When K$_{2}$SbNbO$_{6}$ (Pm) is calculated with SevenNet-l3i5 (machine-learned potential) (remark: without LO-TO splitting), the top optical phonon is 751 cm-1.
We ran WC on PbSnTe2 (P4/mmm) and found that its energy of formation is -0.32 eV/atom.
When Dy5Eu3CoGa3 (P63mc) is calculated with PBE+U, the energy of formation is -0.23 eV/atom.
When BaSrTi2O6 (I4mm) is calculated with DFT (PBEsol), the energy of formation is -3.24 eV/atom.
We ran PET-OMat-S (machine-learned potential) on SrScC$_{4}$ (C2/m) and found that its shear modulus (Hill average) is 33.98 GPa and its Young's modulus (Hill average) is 89.26 GPa.
When NiZnSn$_{8}$ (C222) (-0.75% (100) biaxial strain) is calculated with DFT (PBE) (remark: doubtful), the density of states within about 0.2 eV of the Fermi level is 0.507 states/eV per atom.
When CdZnO$_{2}$ (P$\bar{4}$m2) (-1.5% strain applied along the [100] axis) is calculated with DFT (LDA), the volume is 13.4 Å³/atom.
We ran DFT (LDA) on a sheet of Sn4S3Se (remark: doubtful) and found that its ionization energy is 4.56 eV.
We ran DFT (PBEsol) on In$_{5}$Al$_{2}$PAs$_{6}$ (Imm2) and found that its energy of formation is -0.25 eV/atom.
We ran DFT (PBEsol) on rutile WO2 (P42/mnm) (remark: doubtful) and found that its volume is 10.9 Å³/atom. As measured, WO2 (P21/c) has a volume of 11.09 Å³/atom (diffraction).
We ran DFT (r2SCAN) on KPt2S3 (R-3m) and found that its calculated smallest direct gap is 1.424 eV.
We ran DFT (PBEsol) on EuPbS$_{2}$ (R$\bar{3}$m) and found that its energy of formation is -1.37 eV/atom.
We ran PET-OMAD-S+D3(BJ) (machine-learned potential) on Bi2O3 (Fd-3m) (+0.5% biaxial strain in the (111) plane) and found that its energy relative to the unstrained cell is 0.230 meV/atom and its mean in-plane stress, positive in tension is 0.427 GPa.
When Sc$_{2}$AlN$_{3}$ (P$\bar{3}$m1) (+1% strain applied along the [1$\bar{1}$00] axis) is calculated with hybrid DFT (HSE06), the calculated smallest direct gap is 3.084 eV.
We ran revPBE on LaRh3B (Pm-3m) (+1.5% uniaxial strain along [001]) and found that its volume is 16.2 Å³/atom. When unstrained LaRh3B (Pm-3m) is measured, the volume is 15.42 Å³/atom (diffraction).
We ran PBE+D3(BJ) on Mg$_{2}$GeSiO$_{6}$ (R3) and found that its hole mass (harmonic mean over directions) is 2.118 m_e.
We ran PET-OMat-S (machine-learned potential) on rutile-type nickelous fluoride (-1.6% (001) biaxial strain) and found that its volume is 11.3 Å³/atom. As measured, unstrained NiF2 (P42/mnm) has a volume of 11.11 Å³/atom (diffraction).
We ran DFT (PBE) on wurtzite indium monophosphide (P6$_{3}$mc) and found that its density is 4.578 g/cm³, its mean distance to the nearest neighbour is 2.578 Å, its lattice constant a is 4.207 Å, its lattice constant c is 6.901 Å and its mean distance from the P site to its 4 nearest neighbours is 2.580 Å. Experimentally, InP (F-43m) has a density of 4.79 g/cm³ (theoretical density). Experimentally, InP (P63mc) has a = 4.142, c = 6.801 Å (nanostructure, X-ray diffraction).
When a sheet of InSe is calculated with vdW-DF-cx, the electron affinity is 4.45 eV.
We ran PET-OMAD-S+D3(BJ) (machine-learned potential) on chalcopyrite CGSe (I$\bar{4}$2d) (ε = +1% along [001], all other strain components zero) and found that its lowest optical phonon at the zone centre (negative if imaginary) is 55.97 cm⁻¹.
We ran PET-OMAD-S (machine-learned potential) on Cs$_{3}$Ag$_{3}$Bi$_{2}$ (P$\bar{6}$m2) and found that its volume is 38.6 Å³/atom.
We ran DFT (PBEsol) on Al$_{2}$PSb (R$\bar{3}$m) and found that its lowest optical phonon at the zone centre (negative if imaginary) is 111.1 cm⁻¹.
We ran PET-OMat-S (machine-learned potential) on lutetium monotelluride (F$\bar{4}$3m) and found that its energy of formation is -0.68 eV/atom.
We ran revPBE on cubic SrTiO3 (Pm-3m) (at 6 GPa) and found that its mean electron mass is 0.58 m_e. In the lab, SrTiO3 (Pm-3m) shows an electron mass of 1.5 mₑ (a cyclotron mass, at a low temperature, by quantum oscillations, on electron-doped single crystals).